First-principles data

Within PBEsol, TiP-type ZrAs (+2.4% equibiaxial strain in (0001)) is found to have a lattice parameter along the a axis of 3.872 Å, a length of lattice vector c of 12.55 Å, a density ρ of 6.771 g cm⁻³, a nearest-neighbor distance averaged over all atoms of 2.700 Å, a d_min(Zr–first shell) of 2.667 Å and a longest Zr bond length in the first coordination shell of 2.799 Å. In experiments on unstrained ZrAs (P63/mmc), a = 3.805 Å (powder X-ray diffraction).
Ta in Im-3m was studied in PBEsol, where its lattice parameter along the a axis equals 3.281 Å, its density ρ equals 17.01 g cm⁻³, its nearest-neighbor distance averaged over all atoms equals 2.842 Å, its d_min(Ta–first shell) equals 2.842 Å and its longest Ta bond length in the first coordination shell equals 2.842 Å. Measurements on it find a = 3.3 Å (bcc, 298 K) and a density of 16.6 g/cm³ (bulk).
B1 KBr was studied in PBEsol, where its lattice parameter along the a axis equals 6.557 Å, its density ρ equals 2.804 g cm⁻³, its nearest-neighbor distance averaged over all atoms equals 3.278 Å and its mean Br–neighbor distance (6 nearest neighbors) equals 3.278 Å. Experiment gives it a = 6.57 Å (cubic) and a density of 2.74 g/cm³ (cubic, single crystal, 298 K).
Within PBEsol, ScAu in R-3m is found to have a lattice parameter along the a axis of 4.747 Å, a length of lattice vector c of 5.812 Å, a density ρ of 10.62 g cm⁻³, a nearest-neighbor distance averaged over all atoms of 2.906 Å and a mean Au–neighbor distance (8 nearest neighbors) of 2.907 Å.
Ruddlesden-Popper Ba2SnO4 in I4/mmm was studied in PBEsol, where its lattice parameter along the a axis equals 4.153 Å, its length of lattice vector c equals 13.16 Å, its density ρ equals 6.691 g cm⁻³ and its nearest-neighbor distance averaged over all atoms equals 2.221 Å. Measurements on Ba2SnO4 (I4/mmm) find a = 4.14, c = 13.295 Å (K2MgF4 type). Measurements on Ba2SnO4 (I4/mmm) find a density of 6.4 g/cm³ (nanostructure, experimental, nanocrystalline powder, hydrostatic in toluene).
wurtzite ZnS in P63mc (+1.6% equibiaxial strain in (0001)) was studied in PBEsol, where its lattice parameter along the a axis equals 3.841 Å, its length of lattice vector c equals 6.145 Å, its density ρ equals 4.121 g cm⁻³, its nearest-neighbor distance averaged over all atoms equals 2.329 Å, its d_min(Zn–first shell) equals 2.329 Å and its longest Zn bond length in the first coordination shell equals 2.339 Å. Experimentally, unstrained ZnS (wurtzite 2H, P63mc) has a density of 4.09 g/cm³ (X-ray density). Experimentally, unstrained ZnS (wurtzite, P63mc) has a = 3.822, c = 6.26 Å (300 K).
Within PBEsol, rutile GeO2 (+0.5% equibiaxial strain in (001)) is found to have a lattice parameter along the a axis of 4.453 Å, a length of lattice vector c of 2.877 Å, a density ρ of 6.092 g cm⁻³, a nearest-neighbor distance averaged over all atoms of 1.884 Å, a d_min(Ge–first shell) of 1.884 Å and a longest Ge bond length in the first coordination shell of 1.931 Å. When unstrained GeO2 (P42/mnm) is measured, a = 4.396 Å (298 K, X-ray powder diffraction). When unstrained GeO2 (tetragonal, P42/mnm) is measured, the density is 6.239 g/cm³ (298 K).
Within PBEsol, B2 RuAl (-1.5% equibiaxial strain in (111)) is found to have a lattice parameter along the a axis of 2.956 Å, a density ρ of 8.232 g cm⁻³, a nearest-neighbor distance averaged over all atoms of 2.546 Å, a d_min(Al–first shell) of 2.546 Å, a longest Al bond length in the first coordination shell of 2.604 Å and a strain along the (111) plane normal of 1.044 %. In experiments on unstrained RuAl (Pm-3m), a = 2.992 Å (quoted from Fleischer et al.). In experiments on unstrained RuAl (CsCl type (B2), Pm-3m), the density is 7.87 g/cm³ (theoretical density).
Within PBEsol, nickeline (NiAs) in P63/mmc (P = 10 GPa) is found to have a lattice parameter along the a axis of 3.531 Å, a length of lattice vector c of 4.850 Å, a density ρ of 8.474 g cm⁻³, a nearest-neighbor distance averaged over all atoms of 2.372 Å, a d_min(As–first shell) of 2.372 Å and a longest As bond length in the first coordination shell of 2.372 Å. When NiAs (NiAs type (B8), P63/mmc) at ambient pressure is measured, a = 3.62, c = 5.05 Å. When NiAs (niccolite, P63/mmc) at ambient pressure is measured, the density is 7.5 g/cm³ (specific gravity of natural mineral).
rock-salt TaC in Fm-3m was studied in PBEsol, where its lattice parameter along the a axis equals 4.439 Å, its density ρ equals 14.65 g cm⁻³, its nearest-neighbor distance averaged over all atoms equals 2.220 Å, its d_min(Ta–first shell) equals 2.220 Å and its longest Ta bond length in the first coordination shell equals 2.220 Å. As measured, TaC (Fm-3m) has a = 4.46 Å (fcc) and a density of 14.48 g/cm³ (theoretical (fully dense)).
Within r2SCAN, δ-TiH2 is found to have a lattice parameter along the a axis of 4.409 Å, a density ρ of 3.865 g cm⁻³, a nearest-neighbor distance averaged over all atoms of 1.909 Å, a d_min(Ti–first shell) of 1.909 Å and a longest Ti bond length in the first coordination shell of 1.909 Å. When TiH2 (Fm-3m) is measured, a = 4.454 Å (CaF2 type) and the density is 3.752 g/cm³ (fcc).
Within PBEsol, AlN (+1% equibiaxial strain in (0001)) is found to have a lattice parameter along the a axis of 3.152 Å, a length of lattice vector c of 4.964 Å, a density ρ of 3.187 g cm⁻³, a nearest-neighbor distance averaged over all atoms of 1.907 Å, a d_min(N–first shell) of 1.907 Å and a longest N bond length in the first coordination shell of 1.911 Å. As measured, unstrained AlN (hcp, P63mc) has a = 3.11, c = 4.975 Å. As measured, unstrained AlN (point group 6mm, P63mc) has a density of 3.26 g/cm³.